In2GaAlSb4 (R3m, no. 160); r2SCAN+SOC; volume 32.1 Å³ per atom
TaNbSe (P4/nmm); BEEF-vdW; volume 19.7 Å³ per atom
C2BrNO (P-1, no. 2), at a pressure of 1.5 GPa; r2SCAN+D3(BJ); volume 16.5 Å³ per atom
NbCu (P4/mmm, no. 123); AM05; volume 14.6 Å³ per atom
SiCl3 (R-3, no. 148), at a pressure of 8 GPa; r2SCAN+D3(BJ); volume 20.9 Å³ per atom
SNF (P-421c, no. 114); vdW-DF3-opt1; volume 14.2 Å³ per atom
Ca6TiO8 (Fm-3m); PET-OMat-S (machine-learned potential); volume 14.3 Å³ per atom
Fr2LuAgI2Br4 (I4/mmm, no. 139); PET-MAD-S 1.6 (machine-learned potential); volume 38.2 Å³ per atom
rhombohedral Al4C3, uniaxial strain ∥ [11-20]: +3%; PET-MAD-S 1.6 (machine-learned potential); volume 11.7 Å³ per atom [measured: unstrained Al4C3 (R-3m): volume = 11.42 Å³/atom (diffraction)]
ordered AlP0.25Sb0.75 (Amm2, no. 38); r2SCAN; volume 27.0 Å³ per atom
InGa3PSb3 (P3m1); HSE06; volume 28.2 Å³ per atom
rock-salt SrPo; PBEsol; volume 38.6 Å³ per atom [measured: volume = 39.23 Å³/atom (diffraction)]
In7P2As4Sb (R3m, no. 160); GFN1-xTB (tight binding); volume 28.4 Å³ per atom
ordered In0.5Ga0.5P (R3m, no. 160); optB88-vdW; volume 24.1 Å³ per atom
ordered AlP0.75As0.25 (P-4m2, no. 115), uniaxial strain ∥ [100]: +1.6%; r2SCAN; volume 21.2 Å³ per atom
ZrHfNbN3 (P3m1, no. 156), -2.25% equibiaxial strain in (0001); HSE03; volume 11.1 Å³ per atom